First-principles data

| Crystal | Symmetry | System | Theory | Remark | Result | observed |
|---|---|---|---|---|---|---|
| Cd₃Mg₂Se₂Te₃ | R3m | - | r2SCAN meta-GGA | - | ΔEf -0.84 eV atom⁻¹ | - |
| Cs3H2F | Immm | - | DFT-LDA | - | theoretical smallest valence-to-conduction band gap at the same k-point 2.405 eV | - |
| Ag5Cu3 | P4/mmm | - | PET-OMat-S (machine-learned potential) | - | elastic stiffness constant C44 44.67 GPa; Poisson's ratio (Voigt–Reuss–Hill average) 0.376; longitudinal sound speed in the polycrystalline material 3.734 km s⁻¹; transverse elastic wave velocity in the polycrystal 1.664 km s⁻¹; elastic-constant Debye temperature TD 223.9 K | - |
| WAlS₄ | P2₁/c | - | PET-OMAD-S (machine-learned potential) | - | atomic volume 17.7 Å³ per atom | - |
| RhCu2Ga | P4/mmm | - | DFT (PBEsol) | - | intrinsic resistivity at 300 K 10.5 micro-ohm cm | - |
| CdY₂Ag | P4/mmm | -2.4% (001) biaxial strain | HSE06 hybrid DFT | without LO-TO splitting | top zone-centre optical mode 145 cm⁻¹ | - |
| AlBN2 | R3m | +0.75% uniaxial strain along [0001] | r2SCAN meta-GGA | - | atomic volume 8.2 Å³ per atom | - |
| Ge₂TeS₂Se | Cm | - | vdW-DF3-opt1 | - | ΔEf -0.19 eV atom⁻¹ | - |
| HfSnS₂Te₂ | P3m1 | - | optB88-vdW | - | density of states N(E) averaged over approximately EF ± 0.2 eV 0.285 states/eV per atom | - |
| NiIr3Co4 | C222 | - | DFT (PBEsol) | - | density of states N(E) averaged over approximately EF ± 0.2 eV 1.339 states/eV per atom; spin polarisation in the vicinity of the Fermi level -8.45 %; highest spin moment of any atom 1.246 Bohr magnetons | - |
| FrCs₃At₄ | Im-3m | - | SCAN+rVV10 | - | atomic volume 50.8 Å³ per atom | - |
| W₂Ni | I4/mcm | - | DFT (PBEsol) | - | elastic stiffness constant C33 488.9 GPa; elastic stiffness constant C44 162.4 GPa; Poisson's ratio (Voigt–Reuss–Hill average) 0.307; longitudinal sound speed in the polycrystalline material 5.408 km s⁻¹; transverse elastic wave velocity in the polycrystal 2.855 km s⁻¹; elastic-constant Debye temperature TD 395.5 K | - |
| VCu | P4/mmm | - | HSE06 hybrid DFT | - | ΔEf 0.20 eV atom⁻¹ | - |
| SbRh3 | Pm-3m | - | HSE06 hybrid DFT | doubtful: it includes the strain energy of another functional's geometry | ΔEf -0.47 eV atom⁻¹ | - |
| Mo₅Al | Cmmm | - | optB88-vdW | - | density of states N(E) averaged over approximately EF ± 0.2 eV 0.982 states/eV per atom | - |
| Ir₃Ga₂Al | P4/mmm | +1.5% (001) biaxial strain | SevenNet-0 (machine-learned potential) | without LO-TO splitting | top zone-centre optical mode 318 cm⁻¹ | - |
| SrGaB₂O₆ | R-3 | +0.5% (0001) biaxial strain | PET-OMat-S (machine-learned potential) | without LO-TO splitting | top zone-centre optical mode 1168 cm⁻¹ | - |
| Y₂In | P6₃/mmc | +1.2% uniaxial strain parallel to [1-100] | r²SCAN+SOC | - | atomic volume 28.5 Å³ per atom | unstrained Y2In (P63/mmc): volume 28.26 Å³/atom (diffraction) |
| PtAg₂Cu₄ | I4/mmm | - | MACE-MPA-0 (machine-learned potential) | without LO-TO splitting | top zone-centre optical mode 227 cm⁻¹ | - |
| Cs₂SrCdCl₆ | Fm-3m | -1.6% (110) biaxial strain | r²SCAN+D4 | without LO-TO splitting | top zone-centre optical mode 297 cm⁻¹ | - |
| rhombohedral Bi2Se3 | R-3m | - | HSE06+D3(BJ) | - | lowest ω_opt(Γ) (< 0 if imaginary) 44.30 cm⁻¹ | - |
| Al₅P₃Sb₂ | R3m | - | PET-MAD-S 1.6 (machine-learned potential) | - | lowest ω_opt(Γ) (< 0 if imaginary) 43.55 cm⁻¹ | - |
| wurtzite magnesium selenide | P6₃mc | +1.5% uniaxial strain parallel to [1-100] | r2SCAN meta-GGA | - | lattice parameter a 4.257 angstrom; lattice parameter c 6.777 angstrom; crystallographic density Dx 3.260 g/cc; mean NN distance 2.574 angstrom; minimum distance from Mg to its nearest neighbors 2.574 angstrom; first-shell Mg bond distance (max.) 2.580 angstrom | unstrained MgSe (halite type, Fm-3m): density 4.27 g/cm³; unstrained MgSe (hexagonal, P63mc): a = 4.145, c = 6.723 Å |
| AlInV₂O₈ | C2/m | - | G0W0+BSE | - | Eb (lowest direct exciton) 1.343 eV; spectral position of the lowest-energy bright exciton 4.314 eV; n(589 nm) with excitonic effects 2.039 | - |